{"formula": "ordered Zr0.5Ti0.5Al3", "sg": "No. 123", "xc": "MACE-MPA-0 (machine-learned potential)", "elastic stiffness c44 [GPa]": 78.83, "isotropic Poisson ratio (VRH)": 0.256, "vL (polycrystal) [km/s]": 7.196, "aggregate shear-wave velocity VS [km/s]": 4.119, "Debye temperature ΘD from the average sound velocity [K]": 536.8}
{"formula": "AuAg5", "sg": "P4/mmm", "xc": "hybrid DFT (HSE06)", "density of states within about 0.2 eV of the Fermi energy [states/eV per atom]": 0.222}
{"formula": "AlY2ScN4", "sg": "No. 82", "xc": "DFT-PBEsol", "calculated smallest direct gap [eV]": 2.147}
{"formula": "AgYBaTe3", "sg": "No. 63", "xc": "r2SCAN+SOC", "enthalpy of formation [eV/atom]": -1.49}
{"formula": "Sr2BaO3", "sg": "No. 71", "xc": "DFT (r2SCAN)", "calculated band gap [eV]": 2.82}
{"formula": "Ta2O5", "sg": "No. 12", "case": "under biaxial strain of +2% in the (100) plane", "xc": "AM05", "calculated band gap [eV]": 3.06, "lab value": "unstrained Ta2O5 (Amm2): band gap 4.0 eV (powder, diffuse reflectance)"}
{"formula": "AuPd2V", "sg": "No. 123", "case": "+1.5% strain along the [100] axis, no transverse cell relaxation", "xc": "SevenNet-0 (machine-learned potential)", "lowest optical phonon frequency at Γ (imaginary shown as negative) [cm⁻¹]": 71.37}
{"formula": "Fe3Se", "sg": "No. 63", "xc": "hybrid DFT (HSE06)", "density of states within about 0.2 eV of the Fermi energy [states/eV per atom]": 0.307, "spin polarization near EF [%]": -35.40, "largest local magnetic moment (spin contribution) [μ_B]": 3.263}
{"formula": "MgAu2ZnAl", "sg": "P3m1", "xc": "hybrid DFT (HSE06)", "calculated band gap [eV]": 0.00}
{"formula": "Li2Ga2Se3S", "sg": "C2", "xc": "rev-vdW-DF2", "hole conductivity effective mass (directional harmonic mean) [mₑ]": 0.464, "formation energy referenced to the I-42d phases of LiGaS2 and LiGaSe2 [meV/atom]": 2.630}
{"formula": "2H beta-GaSe", "case": "pressurized to 0.5 GPa", "xc": "r2SCAN+D3(BJ)", "remark": "doubtful: the differences between the cells may be largely numerical noise or rounding; without LO-TO splitting", "top zone-centre optical mode [cm⁻¹]": 317, "lab value": "GaSe (hexagonal layered (beta), P63/mmc) at ambient pressure: highest zone-centre phonon 306.4 cm⁻¹ (single crystal, Raman scattering)"}
{"formula": "TaNaF6", "sg": "No. 225", "xc": "DFT (LDA)", "remark": "without LO-TO splitting", "top zone-centre optical mode [cm⁻¹]": 719}
{"formula": "Li4HF3", "sg": "Pm-3m", "case": "+1.5% shear strain between [110] and [001]", "xc": "DD-r2SCANH", "calculated band gap [eV]": 11.49}
{"formula": "Ni2NbHf3", "sg": "No. 42", "xc": "PBEsol+DMFT", "largest long-lived d-shell local moment in the paramagnetic state [μ_B]": 0.113, "largest instantaneous d-shell magnetic moment [μ_B]": 1.772, "mass enhancement factor": 1.079}
{"formula": "Cd2MgS3", "sg": "No. 156", "case": "biaxially strained by +3.6% in the (0001) plane, cell otherwise fixed", "xc": "GLLB-SC", "calculated band gap [eV]": 2.92}
{"formula": "CaPtCuSi2", "sg": "I-4m2", "xc": "DFT-PBEsol", "elastic stiffness c33 [GPa]": 205.4, "elastic stiffness c44 [GPa]": 62.13, "isotropic Poisson ratio (VRH)": 0.309, "vL (polycrystal) [km/s]": 5.123, "aggregate shear-wave velocity VS [km/s]": 2.693, "Debye temperature ΘD from the average sound velocity [K]": 352.4}
{"formula": "MgCaC4", "sg": "No. 65", "xc": "DFT (r2SCAN)", "electron effective mass m* [mₑ]": 0.48}
{"formula": "Zr4HfS3Se7", "sg": "No. 156", "xc": "DFT (LDA)", "remark": "doubtful: it includes the strain energy of another functional's geometry", "enthalpy of formation [eV/atom]": -1.43}
{"formula": "Ag2PtNiO4", "sg": "No. 10", "case": "+3% strain along the [010] axis, no transverse cell relaxation", "xc": "BEEF-vdW", "remark": "without LO-TO splitting", "top zone-centre optical mode [cm⁻¹]": 598}
{"formula": "NbTaGa2O8", "sg": "No. 8", "xc": "SevenNet-l3i5+D3(BJ) (machine-learned potential)", "volume per atom [Å3/atom]": 12.8}
{"formula": "CoAg5", "sg": "Cmmm", "xc": "DFT (r2SCAN)", "remark": "not the ground state; without LO-TO splitting", "top zone-centre optical mode [cm⁻¹]": 174}
{"formula": "CuAg2Mo2", "sg": "No. 107", "case": "under uniaxial strain of +2.4% in the [001] direction", "xc": "EAM (force field)", "remark": "doubtful: it relaxed to a cell whose proportions differ from the given one's by over 8%", "lowest optical phonon frequency at Γ (imaginary shown as negative) [cm⁻¹]": 67.81}
{"formula": "SC16 GaAs", "sg": "No. 205", "xc": "Tersoff (force field)", "remark": "without LO-TO splitting", "top zone-centre optical mode [cm⁻¹]": 390, "lab value": "GaAs (F-43m): highest zone-centre phonon 268.2 cm⁻¹ (far-infrared ellipsometry)"}
{"formula": "BaRh2Sb", "sg": "R-3m", "xc": "hybrid DFT (HSE06)", "elastic stiffness c13 [GPa]": 30.98, "elastic stiffness c33 [GPa]": 96.82, "elastic stiffness c44 [GPa]": 12.35, "isotropic Poisson ratio (VRH)": 0.326, "vL (polycrystal) [km/s]": 3.764, "aggregate shear-wave velocity VS [km/s]": 1.911}
{"formula": "SnAuAg", "sg": "No. 216", "xc": "hybrid DFT (HSE06)", "remark": "without LO-TO splitting", "top zone-centre optical mode [cm⁻¹]": 133}
{"formula": "Ba4H4At3Br", "sg": "I4mm", "xc": "r2SCAN+SOC", "calculated smallest direct gap [eV]": 2.861}
{"formula": "W2TaTi", "sg": "No. 47", "xc": "SevenNet-l3i5 (machine-learned potential)", "bulk elastic modulus [GPa]": 215}
{"formula": "BiAuSrBa", "sg": "No. 216", "xc": "DFT (r2SCAN)", "calculated smallest direct gap [eV]": 1.105}
{"formula": "YMg6Sr", "sg": "No. 123", "case": "in the CaMg6Y lattice", "xc": "DFT (r2SCAN)", "mean nearest-neighbour (NN) spacing [Å]": 3.252, "mean Sr-site bond distance (CN = 12) [Å]": 3.386}
{"formula": "HfK2I6", "sg": "No. 148", "xc": "rVV10", "bulk elastic modulus [GPa]": 15}
{"formula": "I2Br", "sg": "C2", "xc": "vdW-DF-C09", "lowest optical phonon frequency at Γ (imaginary shown as negative) [cm⁻¹]": 32.97}
{"formula": "GaCuO2", "sg": "No. 122", "xc": "DFT-PBEsol", "volume per atom [Å3/atom]": 11.6, "lab value": "GaCuO2 (R-3m): volume 11.32 Å³/atom (diffraction)"}